Simulation summary

DFT-r2SCAN run on monoclinic ZnCd₃SSe₂Te (space group Cm, No. 8) finished: V/N = 27.7 Å^3/atom
vdW-DF-cx run on Hf2Mo (space group C2/m) finished: V/N = 19.2 Å^3/atom
DFT-PBEsol run on BeZn2S3 (space group P3m1) finished: V/N = 17.5 Å^3/atom
PET-OMat-S (machine-learned potential) run on tetragonal Ta₃Nb₄ (space group I4/mmm, No. 139), +1.5% biaxial strain parallel to (110) finished: V/N = 18.4 Å^3/atom
PET-OMAD-S+D3(BJ) (machine-learned potential) run on LaCl2I (space group R-3m) finished: V/N = 28.4 Å^3/atom
MACE-MPA-0 (machine-learned potential) run on TiFe2Cr (space group P4/mmm) finished: V/N = 12.3 Å^3/atom
rVV10 run on α-AuO₂F₆ finished: V/N = 13.2 Å^3/atom [observed: volume = 13.06 Å³/atom (diffraction)]
SCAN+rVV10 run on rhombohedral Na₂MgHgF₆ (space group R3, No. 146) finished: V/N = 12.9 Å^3/atom
MACE-MPA-0 (machine-learned potential) run on W2RhC (space group P63/mmc) finished: V/N = 12.7 Å^3/atom
DFT (LDA) run on tetragonal NbIrCo₂ (space group P4/mmm, No. 123) finished: V/N = 12.5 Å^3/atom
PET-OMat-S (machine-learned potential) run on triclinic CsYIn₂I₄Br₂ (space group P1, No. 1) finished: V/N = 48.7 Å^3/atom
DFT-r2SCAN run on cubic Ra₂ZrSnO₆ (space group Fm-3m, No. 225), +1% biaxial strain parallel to (001) finished: V/N = 15.1 Å^3/atom
N12 run on hexagonal Zr₄C₂TeSe (space group P-6m2, No. 187) finished: V/N = 16.5 Å^3/atom
DFT-r2SCAN run on tetragonal TiRu₂Ni (space group P4/mmm, No. 123) finished: V/N = 13.1 Å^3/atom
PET-OMAD-S (machine-learned potential) run on hexagonal Nb₂Ge (space group P-62m, No. 189) finished: V/N = 16.8 Å^3/atom
vdW-DF2 run on tetragonal KNaSn₂Bi₂ (space group P4mm, No. 99) finished: V/N = 41.8 Å^3/atom
DFT-r2SCAN run on CdSnF6 (space group Fm-3m), at 16 GPa finished: V/N = 15.8 Å^3/atom [observed: CdSnF6 (R-3) at ambient pressure: volume = 15.06 Å³/atom (diffraction)]
PET-OMAD-S+D3(BJ) (machine-learned potential) run on hexagonal CsCdSb (space group P6₃/mmc, No. 194) finished: V/N = 36.7 Å^3/atom
DFT (LDA) run on cubic TiHfCr₄ (space group F-43m, No. 216) finished: V/N = 13.3 Å^3/atom
DFT-r2SCAN run on In2Al3As4Sb (space group Cm) finished: V/N = 26.1 Å^3/atom
PET-OMat-S (machine-learned potential) run on Rh2InSn3 (space group Fmm2) finished: V/N = 20.1 Å^3/atom
DFT-HSE06 run on tetragonal MgZrBi (space group P4/nmm, No. 129) finished: V/N = 24.2 Å^3/atom
DFT-r2SCAN run on orthorhombic Ba₃Sr₄O₇ (space group Immm, No. 71), under uniaxial strain of -1.2% in the [001] direction finished: V/N = 18.9 Å^3/atom
SevenNet-0 (machine-learned potential) run on Ge3Si5 (space group I-42m) finished: V/N = 21.5 Å^3/atom